DFT results

Na2CdSnSe4(010) [#12], 4.0 Å film; PBE0@PBE; calculated minimum direct energy gap 3.649 eV
ZrTiO4 [P21]; HSE; calculated minimum direct energy gap 4.148 eV; vs lab value: ZrTiO4 (alloy, Pbcn): band gap = 3.65 eV (diffuse reflectance at room temperature)
Sc2Te3 (scandium(III) telluride) [#166], 2D form, 2 layers; LDA (remark: doubtful: the gap is so narrow that the bands may be crossed or inverted); calculated minimum direct energy gap 0.842 eV
NbN (niobium nitride) [#109], (110) surface plane, 6.1 Å film; HSE; calculated minimum direct energy gap 0.690 eV
Mg2CaCl6 [#12], 2D form, 1 layer; PBEsol+D3(BJ); calculated minimum direct energy gap 5.495 eV
Sc2InN3(100) [#12], 13.6 Å film; LDA; calculated minimum direct energy gap 0.869 eV
In2O3 (indium oxide) [#12]; GGA-PBE; calculated minimum direct energy gap 1.018 eV; vs lab value: In2O3 (bixbyite, Ia-3): band gap = 2.9 eV (direct)
2H-ScCuO2(11-20) [#194], 4.8 Å film; HSEsol; calculated minimum direct energy gap 3.271 eV; vs lab value: bulk ScCuO2 (3-layer polytype, R-3m): optical gap = 3.88 eV (powder, UV-vis absorption spectra)
rutile TiO2 [P42/mnm], (101) surface, 12.5 Å film; HSE; calculated minimum direct energy gap 3.398 eV; vs lab value: bulk TiO2 (rutile, P42/mnm): smallest direct gap = 3.2 eV
m-hafnium oxide; HSE06@PBE; calculated minimum direct energy gap 5.907 eV; vs lab value: smallest direct gap = 5.61 eV (monoclinic, powder, 300 K, diffuse reflectance)
Li4OI2 [#139], 2D form, 2 layers; PBEsol+D3(BJ); calculated minimum direct energy gap 4.574 eV
In2Te5 (diindium pentatelluride) [#36]; HSE06@PBE; calculated minimum direct energy gap 1.275 eV
ordered K0.4Na0.6Cl [#139]; r2SCAN0+D4; calculated minimum direct energy gap 7.447 eV
9R-zinc sulfide; HSE; calculated minimum direct energy gap 3.695 eV; vs lab value: ZnS (zincblende, F-43m): band gap = 3.8 eV (direct)
Na2TaNbO6 [#148]; HSE06@PBE; calculated minimum direct energy gap 4.110 eV
Pb2SnSeTe2(100) [#44], 8.9 Å film; HSE; calculated minimum direct energy gap 1.029 eV